DFT results

When MgGa2SiAs4 in I-42m, No. 121 is calculated with r2SCAN+rVV10, the bulk modulus B is 71 GPa.
When Cs2SiCl6 in Fm-3m, No. 225 is calculated with r2SCAN+rVV10, the bulk modulus B is 16 GPa.
We ran r2SCAN meta-GGA on ThRu2Ge2 in I4/mmm, No. 139 and found that its bulk modulus B is 163 GPa.
We ran r2SCAN meta-GGA on Rb2SiAs2 in Ibam and found that its bulk modulus B is 21 GPa.
We ran r2SCAN+U on ZrVF6 in Fm-3m and found that its bulk modulus B is 82 GPa.
We ran r2SCAN+rVV10 on Ti4Al3 in P6/mmm, No. 191 and found that its bulk modulus B is 125 GPa.
We ran r2SCAN meta-GGA on Ca3Cu4Ge4 in Immm, No. 71 and found that its bulk modulus B is 79 GPa.
When HfZn2Sn in P4/mmm, No. 123 is calculated with r2SCAN meta-GGA, the bulk modulus B is 106 GPa.
When Na2BaS2 in P-3m1, No. 164 is calculated with r2SCAN+rVV10, the bulk modulus B is 38 GPa.
We ran r2SCAN meta-GGA on Hg2Cd3SeS4 in I-4m2, No. 119 and found that its bulk modulus B is 58 GPa.
When Na3Cu(CO3)(PO4) in P2_1/m, No. 11 is calculated with r2SCAN+U, the bulk modulus B is 69 GPa.
We ran r2SCAN meta-GGA on NaSr2 in P4/nmm, No. 129 and found that its bulk modulus B is 11 GPa.
We ran r2SCAN+rVV10 on Cs3(CO3)F in R-3c and found that its bulk modulus B is 28 GPa.
We ran r2SCAN meta-GGA on TiMnFe4 in P3m1, No. 156 and found that its bulk modulus B is 96 GPa.
We ran r2SCAN meta-GGA on rock-salt ScSb in Fm-3m and found that its bulk modulus B is 71 GPa. Measurements on it find a bulk modulus of 58 GPa.
We ran r2SCAN+rVV10 on rhombohedral diantimony tritelluride in R-3m, No. 166 and found that its bulk modulus B is 31 GPa. In experiments on Sb2Te3 (R-3m), the bulk modulus is 30.2 GPa (powder, high-pressure X-ray diffraction).
We ran r2SCAN meta-GGA on defect chalcopyrite manganese gallium sulfide and found that its bulk modulus B is 45 GPa.
We ran r2SCAN meta-GGA on Nb2Pt3 in Immm, No. 71 and found that its bulk modulus B is 252 GPa.
When ScSe5 in P-1, No. 2 is calculated with r2SCAN meta-GGA, the bulk modulus B is 18 GPa.
When Sr2CdTeO6 in C2/m, No. 12 is calculated with r2SCAN meta-GGA, the bulk modulus B is 129 GPa.
When Zr2Nb in P4/nmm is calculated with r2SCAN meta-GGA, the bulk modulus B is 106 GPa.
We ran r2SCAN meta-GGA on cubic perovskite AgMgF3 in Pm-3m and found that its bulk modulus B is 93 GPa.
When CoSn in P2_13, No. 198 is calculated with DFT (PBEsol), the bulk modulus B is 151 GPa.
When Na2LiAlF6 in P2_1/c, No. 14 is calculated with r2SCAN meta-GGA, the bulk modulus B is 66 GPa.
When Cd2ZnTe3 in Cc, No. 9 is calculated with r2SCAN+rVV10, the bulk modulus B is 46 GPa.
We ran r2SCAN+rVV10 on ScSbTe3 in Pnma, No. 62 and found that its bulk modulus B is 28 GPa.
We ran r2SCAN meta-GGA on Fe6CoGe in R-3m, No. 166 and found that its bulk modulus B is 169 GPa.
When TiV5 in P-1 is calculated with r2SCAN meta-GGA, the bulk modulus B is 143 GPa.
When Li3Mg5GeSb3 in R3m is calculated with r2SCAN meta-GGA, the bulk modulus B is 43 GPa.
When VWC in P3m1, No. 156 is calculated with r2SCAN meta-GGA, the bulk modulus B is 286 GPa.
When triclinic nickel(II) metavanadate is calculated with r2SCAN+U, the bulk modulus B is 108 GPa.
When Y5ZrN6 in C2/m, No. 12 is calculated with r2SCAN meta-GGA, the bulk modulus B is 185 GPa.